First-principles data

Formula & Symmetry & Case & experiment & Theory & Volume [Å³ per atom] \\
\hline
trigonal CuIn3Sc2 & #156 & - & - & DFT (LDA) & 20.1 \\
monoclinic GaLi2MnSe4 & #10 & - & - & DFT-PBEsol & 18.5 \\
C20H16Br4InS8Se8 & P-1 & - & - & r2SCAN+D3(BJ) & 16.0 \\
tetragonal Ca2MoO4 & #139 & - & - & DFT-r2SCAN & 13.0 \\
Ca6HfS8 & Fm-3m & +3% uniaxial strain along [111] & - & DFT-r2SCAN & 24.5 \\
orthorhombic Mo5Zr & #65 & - & - & DFT-PBEsol & 16.1 \\
monoclinic HgPb2Sn3Te6 & #12 & -0.8% axial strain in the [010] direction & - & DFT-PBEsol & 31.1 \\
rhombohedral FeNi & #166 & - & FeNi (P4/mmm): volume 11.49 Å³/atom (diffraction) & DFT-r2SCAN & 11.2 \\
monoclinic AgCl2F4FrSn & #5 & +0.8% isotropic strain within the (001) plane & - & DFT-PBEsol & 25.5 \\
tetragonal BiCuTe2 & #122 & - & - & SevenNet-0 (machine-learned potential) & 34.3 \\
trigonal cesium hexachlorocerate(IV) (Cs2CeCl6) & #164 & - & volume 32.48 Å³/atom (diffraction) & PET-OMat-S (machine-learned potential) & 35.5 \\
monoclinic SSe4TeW3 & #8 & - & - & PET-MAD-S 1.6+D3(BJ) (machine-learned potential) & 21.0 \\
monoclinic Pb2S3 & #15 & - & - & DFT-PBEsol & 24.5 \\
orthorhombic yttrium sulfide (Y2S3) & #70 & +2% isotropic strain within the (001) plane & unstrained Y2S3 (P21/m): volume 23.57 Å³/atom (293 K, diffraction) & DFT-r2SCAN & 26.8 \\
trigonal N4Ta2VW & #156 & -3.6% isotropic strain within the (0001) plane & - & DFT-r2SCAN & 9.5 \\
orthorhombic HfRh3Zr2 & #71 & - & - & DFT-r2SCAN & 17.9 \\